Formula & Symmetry & Method & Volume [Å³ per atom] & expt. \\
\hline
C11H10N2O6 & P-1 & r2SCAN+rVV10 & 9.1 & - \\
Mg5Sn6 & Immm & r²SCAN & 24.6 & - \\
Cs4Fe3F10 & Cmce & r2SCAN+U & 19.0 & volume 19.10 Å³/atom (diffraction) \\
LaCo2Si & P63/mmc & r²SCAN & 18.5 & - \\
Cs2Sn3Sb2S10 & P2_1/c & r2SCAN+rVV10 & 28.9 & - \\
Hf3Zr2In2 & C2/m & r²SCAN & 22.1 & - \\
CuAgIn & Pnma & r²SCAN & 16.9 & - \\
AgScGeS3 & Pnma & r²SCAN & 20.9 & - \\
Ba2Pt4Zn3Ge & P-4m2 & r²SCAN & 20.8 & - \\
Cu4GaTe5 & R3m & r2SCAN+rVV10 & 25.4 & - \\
YMgPd6 & P4/mmm & r²SCAN & 16.2 & - \\
CsNa2CeBr8 & P2/m & r2SCAN+rVV10 & 35.5 & - \\
K3TcH8 & I-42m & r²SCAN & 13.1 & - \\
Pd2Pt5Al & Pbam & r²SCAN & 14.9 & - \\
MgPd6Au5 & Immm & r²SCAN & 16.1 & - \\
Cs2SiSe3 & C2/m & r2SCAN+rVV10 & 36.2 & - \\
LiBaBi & P6_3/mmc & r2SCAN+rVV10 & 33.0 & - \\
La2AgAlTe5 & Cmc2_1 & r2SCAN+rVV10 & 30.4 & - \\
Ni2Pt & C2/m & r²SCAN & 12.3 & - \\
Na3BiCr2S6 & C2/m & r²SCAN & 19.9 & - \\
Sr2WMoO6 & P2_1/c & r2SCAN+U & 13.0 & - \\
RhPSe & P2_1/c & r²SCAN & 17.0 & - \\
NaRa4Bi3O12 & Im-3m & r²SCAN & 16.3 & - \\
Ca3SnCl2 & Immm & r2SCAN+rVV10 & 28.3 & - \\